DFT results

formula  symmetry  system  theory  volume [Å³/atom]  measured
CdAu2Sn  Fm-3m  -  PBEsol  20  -
BeZnSn2N4  I-4  -  PBEsol  12  -
α-diplatinum silicide  -  ε_biax = +1.2% in the (100) plane  HSE12  15  unstrained Pt2Si (I4/mmm): volume = 15.49 Å³/atom (diffraction)
chalcopyrite CuBSe2  I-42d  -  r2SCAN  17  -
Au  R-3m  -  r2SCAN  18  Au (Fm-3m): volume = 16.88 Å³/atom (293 K, diffraction)
SrCuSF  P4/nmm  -  r2SCAN  17  volume = 16.94 Å³/atom (diffraction)
wurtzite GaP  P63mc  +1.5% biaxial strain in the (11-20) plane  rMS-RPBEl  21  unstrained GaP (F-43m): volume = 20.24 Å³/atom (diffraction)
ordered Mg0.5Cd0.5Te  P-4m2  ε_biax = +2.4% in the (001) plane  LAK  37  -
Hf3Ti3In2  C222  -  r2SCAN+D3(BJ)-ATM  20  -
BCl3  P63/m  -  r2SCAN+D3(BJ)  26  volume = 26.21 Å³/atom (diffraction)
ordered CuS0.5Te0.5  P-4m2  ε_biax = +0.8% in the (100) plane  LDA  20  -
B20 PtAl  -  -  HISS  14  -
MgY2GeO6  R-3  -  PET-OMat-S (machine-learned potential)  11  -
RbGaAsH  P3m1  -  PET-OMat-S (machine-learned potential)  24  -
TiTaWRu  P4mm  -  PBEsol  15  -
AgScIrPt  F-43m  -  PET-MAD-S 1.6 (machine-learned potential)  16  -
Ba2BiTaO6  C2/m  -  MACE-MPA-0 (machine-learned potential)  16  -
ordered CaZnS1.25Se0.75  P3m1  -  r2SCAN  26  -
Pd3In  R-3m  -  PBEsol  16  -
Sr2CaSnTe2Se2  P2/m  -  r2SCAN  32  -
CuBiZrS4  Imma  -  r2SCAN  22  -
ZrTa3Si4Te4  I4mm  -  LDA  20  -
Cs2PbClBr5  I4mm  -  LDA  32  -
LuIr  P6_3/mmc  under uniaxial strain of +1.2% in the [0001] direction  r2SCAN+D3(BJ)+SOC  21  unstrained LuIr (Pm-3m): volume = 18.46 Å³/atom (diffraction)